Simulation summary

Compound	Symmetry	Case	Method	Remark	Result	experiment
WAs	P4/nmm	-	DFT (r2SCAN)	-	density 13.67 g cm⁻³; nearest-neighbor distance averaged over all atoms 2.562 Å; unit-cell parameter a 3.271 Å; c 5.874 Å; mean distance between the arsenic site and the 14 closest atoms 2.922 Å	-
ordered Cs₀.₅K₁.₅AuSb	Pm	-	MACE-MPA-0 (machine-learned potential)	-	compression modulus 19 GPa	-
RuWN	Imma	-	BEEF-vdW	-	formation energy per atom 0.19 eV atom⁻¹	-
Mg₂Hg₂RhNi	C2	-	hybrid DFT (HSE06)	-	calculated VBM–CBM gap 0.00 eV	-
SrPtAs₂O₈	C2/m	-	DFT-LDA	doubtful: it includes the strain energy of another functional's geometry	formation energy per atom -1.71 eV atom⁻¹	-
Pd8SiGe3	I4mm	-	hybrid DFT (HSE06)	-	formation energy per atom -0.70 eV atom⁻¹	-
Li₂PdF₃Cl	Amm2	-	HISS	-	calculated VBM–CBM gap 3.25 eV	-
GeTiO₄	Cc	(100) biaxial strain, ε = -1%	HSE12	-	volume 21.1 Å³/atom	-
KTl2InF4	Pm	-	MS0	doubtful: the cell and its end members may not have kept one structure	ΔH_mix relative to KTl₃F₄ (Pm) and KIn₃F₄ (Pm) -5.635 meV per atom	-
YAu₂In	Fm-3m	at the lattice parameters of ZrAu₂In	HISS	-	lowest zone-centre optic mode frequency (negative when imaginary) 82.76 cm^-1	-
HgSe	P42/mnm	-	Stillinger-Weber (force field)	-	volume 30.3 Å³/atom	HgSe (F-43m): volume 27.98 Å³/atom (diffraction)
CdPbO₃	R-3	at the lattice parameters of CdSnO₃	PBE0	-	calculated direct gap Eg,dir 2.135 eV	-